PBE+U run on Ba3MnTc2O9 (R-3m) finished: largest local moment = 2.79 Bohr magnetons, net magnetization = 0.17 T
DFT-r2SCAN run on ZrMnRu2 (Fm-3m) finished: largest local moment = 3.79 Bohr magnetons, net magnetization = 0.00 T, unsigned degree of spin polarisation at EF = 0.0 %, FM stabilisation energy against the most favourable competing order = -40.9 meV per magnetic atom
DFT-r2SCAN run on MnPtBe (P4/nmm) finished: largest local moment = 4.02 Bohr magnetons, net magnetization = 0.00 T, unsigned degree of spin polarisation at EF = 0.0 %, FM stabilisation energy against the most favourable competing order = -57 meV per magnetic atom
DFT-r2SCAN run on Mg3Ni2O6 (C2) finished: largest local moment = 1.59 Bohr magnetons, net magnetization = 0.00 T, FM stabilisation energy against the most favourable competing order = -83 meV per magnetic atom
DFT-r2SCAN run on U2Mn3FeGe4 (C2) finished: largest local moment = 3.50 Bohr magnetons, net magnetization = 0.00 T, unsigned degree of spin polarisation at EF = 0.0 %, FM stabilisation energy against the most favourable competing order = -72 meV per magnetic atom
r2SCAN+U+rVV10 run on Ba2MnTeO6 (Fm-3m) finished: largest local moment = 4.20 Bohr magnetons, net magnetization = 0.00 T, FM stabilisation energy against the most favourable competing order = -34 meV per magnetic atom; vs experiment: ordered moment = 4.34 μB (for Mn, 2.1 K, neutron powder diffraction)
DFT-PBE run on BaEuCd2 (Fm-3m) finished: largest local moment = 6.94 Bohr magnetons, net magnetization = 0.00 T, unsigned degree of spin polarisation at EF = 0.0 %, FM stabilisation energy against the most favourable competing order = -15 meV per magnetic atom
r2SCAN+U run on Mn5VO8 (P-1) (remark: the magnetic order is undecided) finished: largest local moment = 4.03 Bohr magnetons, net magnetization = 0.15 T, FM stabilisation energy against the most favourable competing order = -23 meV per magnetic atom
DFT-r2SCAN run on ZrFe5 (P6_3mc) finished: largest local moment = 3.14 Bohr magnetons, net magnetization = 1.70 T, unsigned degree of spin polarisation at EF = 18 %, FM stabilisation energy against the most favourable competing order = 202 meV per magnetic atom
DFT-r2SCAN run on AgTaF9 (P1) (remark: the magnetic order is undecided) finished: largest local moment = 0.53 Bohr magnetons, net magnetization = 0.07 T, FM stabilisation energy against the most favourable competing order = 0.0 meV per magnetic atom
DFT-PBE run on CrSbS8 (P1) finished: largest local moment = 2.46 Bohr magnetons, net magnetization = 0.00 T, FM stabilisation energy against the most favourable competing order = -76 meV per magnetic atom
DFT-r2SCAN run on KReCl5 (C2/c) finished: largest local moment = 1.73 Bohr magnetons, net magnetization = 0.00 T, FM stabilisation energy against the most favourable competing order = -5 meV per magnetic atom
DFT-r2SCAN run on SrCuF4 (I4/mcm) finished: largest local moment = 0.76 Bohr magnetons, net magnetization = 0.00 T, FM stabilisation energy against the most favourable competing order = -1 meV per magnetic atom
DFT-r2SCAN run on MnFeSe2 (P-4m2) finished: largest local moment = 4.29 Bohr magnetons, net magnetization = 1.05 T
r2SCANh run on Fe2GeS4 (I-42m) finished: largest local moment = 3.42 Bohr magnetons, net magnetization = 0.00 T, FM stabilisation energy against the most favourable competing order = -63 meV per magnetic atom; vs experiment: Fe2GeS4 (phase not stated): ordered moment = 3.98 μB (for Fe, 4.2 K, Fe I site)
DFT-r2SCAN run on Ce2Mn8Al9 (R-3m) finished: largest local moment = 3.58 Bohr magnetons, net magnetization = 0.92 T, unsigned degree of spin polarisation at EF = 40 %